Formula, Space group, Functional, Result, experiment
tetragonal W4SiB, P4/mcc, r²SCAN, L* value 78; CIELAB red-green coordinate a* -2; CIELAB b* 1; metric chroma C*_ab 3, -
monoclinic Y4SiTe2S, P2/m, r2SCAN+rVV10, unscreened plasma energy of the conduction electrons 3.50 eV; lowest principal unscreened plasma frequency 2.48 eV; lowest plasmon energy ħω_pl 16.31 eV; α_s (opaque sample) 60 %; visible transmittance T_vis at a film thickness of 10 nm 48 %; hyperbolic window width 0.38 eV, -
CaGa2O4, Pna21, r²SCAN, bulk modulus B 88 GPa, -
Ba5In4Sb6, Pmmn, r2SCAN+rVV10, mean atomic volume 37 Å^3/atom, "volume = 36.12 Å³/atom (120 K, diffraction)"
tetragonal Sr2PtCu3Sb4, P-4m2, r²SCAN, calculated density 7.68 g cm⁻³, -
monoclinic Rb2K2IrO4, C2/m, r²SCAN, electron DOS effective mass 9.8 m0; electron effective density of states (Nc) at 300 K 7.7e+20 per cm³; energy separation to the next conduction band of the same spin 0.00 eV; hole effective mass m_p* 33 m0; effective hole mass for density of states calculations 15 m0; effective valence band density of states (300 K) 1.4e+21 per cm³, -
α′-NaV2O5, -, r2SCAN+U shifted to the HSE06 gap, "n (E ∥ a, λ = 589 nm) 2.24; n (E ∥ b, λ = 589 nm) 0.00; n_c(589 nm) 2.26", -
trigonal AgSbF6, P-31c, r²SCAN, occupation n_4d per Ag atom 9.9; normalized first moment of the occupied Ag 4d projected density of states about the VBM -0.46 eV; occupation n_5s per Sb atom 0.6; normalized first moment of the occupied Sb 5s projected density of states about the VBM -9.49 eV; occupation n_5p per Sb atom 0.8; normalized first moment of the occupied Sb 5p projected density of states about the VBM -6.36 eV, -
alpha-P3N5, C2/c, r²SCAN, calculated V(∂E_g^dir/∂V) -4.31 eV; incompressibility K 150 GPa, "P3N5 (Imm2): bulk modulus = 116 GPa (powder, synchrotron XRD in a diamond anvil cell to 32.6 GPa)"
BaAg2Si2, P4/nmm, r²SCAN, volume-normalized absorption cross section of a small nanosphere in water (400–700 nm) 27 μm²/μm³; volume-normalized absorption cross section of a small nanosphere in water (700–1350 nm) 6.7 μm²/μm³, -
hexagonal Mg6CoTe2, P-62m, r²SCAN, E_hull 164 meV/atom; cohesive energy of the solid 2.48 eV per atom; calculated density 3.81 g cm⁻³, -
monoclinic K2LaInBr6, P2_1/c, r2SCAN+rVV10, ⟨q_Bader⟩(K) 0.86 e; ⟨q_Bader⟩(La) 2.00 e; ⟨q_Bader⟩(In) 0.74 e; ⟨q_Bader⟩(Br) -0.74 e, -
monoclinic Ba2(O2)F2, C2/m, HSE, calculated direct band gap 5.03 eV; calculated band gap in the presence of spin-orbit coupling 5.03 eV, -
hexagonal Mn4ZnGaC2, P-6m2, r²SCAN, shear modulus G 103 GPa; Young's modulus 250 GPa; Poisson's ratio ν 0.22; calculated density 6.89 g cm⁻³; incompressibility K 149 GPa; universal elastic anisotropy index 0.00, -
monoclinic TcO2, -, HSE, calculated energy gap 1.8 eV, -
monoclinic K2SrCdF6, P2_1/c, HSE, calculated direct band gap 7.29 eV; calculated band gap in the presence of spin-orbit coupling 7.00 eV, -
monoclinic Ba4AgSn, C2/c, r²SCAN, calculated energy gap 0.0 eV, -
monoclinic NaCuCo2Cl6, C2/c, r2SCAN+U+rVV10, average on-site plus induced spin moment μ_s per Co 3 μB, -
triclinic C18H12Cl2N2O4, P-1, r2SCAN+rVV10, m_e* (3° from [100]) 3.2 m0; electron effective mass along a direction 6° from [011] 12 m0, -
tetragonal Rb3MgH5, I4/mcm, r²SCAN, second-order elastic constant C11 24.5 GPa; second-order elastic constant C12 6.1 GPa; second-order elastic constant C13 9.6 GPa; second-order elastic constant C33 28.2 GPa; second-order elastic constant C44 12.3 GPa; second-order elastic constant C66 9.9 GPa, -
BaGdAuTe3, Cmcm, r2SCAN+rVV10, calculated direct band gap 1.09 eV; calculated band gap in the presence of spin-orbit coupling 0.68 eV, -
rhombohedral PbSeBr6, R-3, r2SCAN+rVV10, electron DOS effective mass 2.2 m0; electron effective density of states (Nc) at 300 K 8e+19 per cm³; splitting between the lowest and second-lowest conduction bands 0.25 eV; hole effective mass m_p* 0.38 m0; effective hole mass for density of states calculations 0.35 m0; effective valence band density of states (300 K) 5.3e+18 per cm³, -
monoclinic La2NiGa, P2_1/m, r²SCAN, mean atomic volume 25 Å^3/atom, -
cubic BaCa3Pd, Pm-3m, r²SCAN, reflectance at 450 nm 53 %; reflectance at 550 nm 48 %; reflectance at 633 nm 56 %; reflectance at 650 nm 57 %, -